Computed values

- FeCoNi2 in F-43m, at 3 GPa: DFT-PBE calculated Eg 0.0 eV
- Bi3SbS3Te3, sheet, +2% biaxial strain in its plane: DFT-PBE electron effective mass m* 0.11 m_0
- GeSb2S4 in R-3m: DFT-PBEsol V/N 22 Å³/atom
- Ta3W2C5 in I4/mmm, -0.8% biaxial strain in the (001) plane: PET-OMAD-S (machine-learned potential) V/N 11 Å³/atom
- Al4ZrC4 in P-3m1, at 16 GPa: DFT-r2SCAN V/N 11 Å³/atom
- InGaAl2O6 in Cm, -3% biaxial strain in the (010) plane: DFT-PBEsol first-shell Ga bond distance (max.) 1.843 angstrom, (010) out-of-plane strain 2.022 %
- Sn2Si4CGe5 in P1: DFT-r2SCAN unit cell dimension a 3.925 angstrom, b-axis lattice constant 6.797 angstrom, lattice parameter c 10.33 angstrom, density 4.705 g cm⁻³, mean distance to the closest neighbouring atom 2.273 angstrom, smallest first-neighbour distance of tin 2.374 angstrom
- Sb6Se2Te7 in C2/m: DFT-HSE06 calculated Eg 0.4 eV
- MgSb2 in Amm2: PET-OMat-S (machine-learned potential) V/N 27 Å³/atom
- beta-NbPO5 in Pnma, [100] axis strained uniaxially by -2%: PET-OMat-S+D3(BJ) (machine-learned potential) strain-induced change in total energy 3.181 meV atom⁻¹, uniaxial stress (+ tensile, − compressive) -3.333 GPa
- CdZnS2 in P63mc, +2% biaxial strain in the (10-10) plane: DFT-PBEsol (remark: doubtful) static dielectric constant 10
- Cs2TaVS6 in Fm-3m: RPBE enthalpy of formation -0.7 eV atom⁻¹
- Pb2BiNbO6 in Pmm2: DFT-PBE calculated Eg 1.4 eV
- AsP2 in P2_1/m: DFT (LDA) near-Fermi-level density of states (DOS, window half-width ≈ 0.4 eV) 0.328 states/eV per atom
- Pb2CoZnS4 in P4/mmm, at a pressure of 3 GPa: DFT-r2SCAN net magnetization 0.2 μB per atom
- YReIr2Si2 in Cmmm: DFT-PBE density 11.94 g cm⁻³, mean distance to the closest neighbouring atom 2.581 angstrom, unit cell dimension a 5.524 angstrom, b-axis lattice constant 9.663 angstrom, lattice parameter c 3.730 angstrom, mean distance between the iridium site and the 8 closest atoms 2.612 angstrom
- FePt in Pm-3m: WC (remark: not the ground state) near-Fermi-level density of states (DOS, window half-width ≈ 0.2 eV) 1.398 states/eV per atom, Fermi velocity averaged over the Fermi surface 3.118 10⁵ m/s, spin polarisation near the Fermi level -79.75 %, maximum local spin moment 3.025 μ_B; vs measured: FePt (P4/mmm): ordered moment = 2.8 μB (for Fe)
- Sr2PbNbO6 in P4/mmm: MACE-MPA-0 (machine-learned potential) V/N 15 Å³/atom
- NbReS4 in P-6m2: rev-vdW-DF2 near-Fermi-level density of states (DOS, window half-width ≈ 0.2 eV) 0.758 states/eV per atom
- CsKAgLaCl6 in F-43m: optB88-vdW calculated Eg 3.5 eV
- cubic double perovskite La2CoFeO6: PET-OMat-S (machine-learned potential) lowest zone-center optical phonon frequency (negative if imaginary) -198.9 cm^-1
- MnS2 in R-3m: r²SCAN+rVV10 maximum local spin moment 3.158 μ_B; vs measured: MnS2 (Pa-3): ordered moment = 5 μB (for Mn, 4.2 K)
- Sr2HfNbO6 in P4/mmm: DFT-PBE near-Fermi-level density of states (DOS, window half-width ≈ 0.2 eV) 0.246 states/eV per atom
- Li2PdIn in F-43m, [111] axis strained uniaxially by +1%: DFT-PBE N(EF) 0.385 states/eV per atom, Fermi velocity averaged over the Fermi surface 8.670 10⁵ m/s, strain-induced change in total energy 0.362 meV atom⁻¹, uniaxial stress (+ tensile, − compressive) 0.881 GPa
- In2PSb in P3m1, under biaxial strain of +0.5% in the (0001) plane: PBE+D3 near-Fermi-level density of states (DOS, window half-width ≈ 0.2 eV) 0.050 states/eV per atom
- Mg3CdSe2Te2 in Pmmm: MS2 (remark: doubtful) hole effective mass (harmonic mean over directions) 0.827 m_0
- CsSnCl3 in Pm-3m, constrained to the CsGeCl3 lattice: MS2 calculated Eg 0.0 eV; vs measured: unstrained CsSnCl3 (cubic perovskite, Pm-3m): band gap = 2.83 eV (powder, 300 K, UV-visible diffuse reflectance)
- CsCl-type RbBr, [110] axis strained uniaxially by +0.75%: PW91 (remark: doubtful) hole effective mass (harmonic mean over directions) 1.135 m_0
- magnetite (Fe3O4) in Fd-3m, under biaxial strain of +2.4% in the (001) plane: DFT-PBE (remark: not the ground state; doubtful) near-Fermi-level density of states (DOS, window half-width ≈ 0.4 eV) 0.956 states/eV per atom, spin polarisation near the Fermi level -34.82 %
- Bi5SbSe4Te5 in Cm, under biaxial strain of -1.2% in the (001) plane: PBE+D3(BJ) (remark: doubtful: the gap is so narrow that the bands may be inverted) electron effective mass m* 0.19 m_0
- WMoS4 in P-3m1: rev-vdW-DF2 calculated Eg 0.9 eV; vs measured: WMoS4 (alloy, P63/mmc): band gap = 1.4 eV (photoluminescence at ambient conditions)
- Cs2PdAs2 in Cmcm: DFT-PBE calculated minimum direct energy gap 1.039 eV